First-principles data

| Compound | Space group | System | experiment | Theory | Remark | Calculated band gap [eV] |
|---|---|---|---|---|---|---|
| α-B | R-3m | - | B (phase not stated): band gap = 1.55 eV (298 K) | HSE06@PBE | - | 2.1 |
| triclinic MgH2MoO5 | P-1 | +1% uniaxial deformation along [001] | - | PBE0@PBE | - | 6.6 |
| tetragonal Al2YScO6 | I-42m | under an applied pressure of 5 GPa | - | r2SCAN | - | 3.5 |
| monoclinic CrVB7C | Pm | - | - | WC | - | 0.0 |
| cubic nickel beryllide | Pm-3m | - | - | LDA+SOC | - | 0.0 |
| rhombohedral lithium metaniobate | R3c | - | optical gap = 3.81 eV (optical absorption) | HSE06@PBE | - | 5.5 |
| monoclinic ZnMgSi2O6 | C2/c | - | - | HSE06@PBE | - | 5.8 |
| cubic TiCoLa2O6 | Fm-3m | - | - | HSE06 | not the ground state | 0.0 |
| gallium(III) antimonide | - | freestanding sheet | - | WC | - | 0.0 |
| ZnTe | F-43m | - | band gap = 2.3 eV (bulk) | HSE06 | - | 2.3 |
| GeSb2Se2Te2 | - | freestanding sheet | - | PBE | doubtful: the gap is so narrow that the bands may be crossed or inverted | 0.1 |
| monoclinic Pt2FeMn | P2/m | keeping the MnFeCo2 lattice | - | PBEsol | - | 0.0 |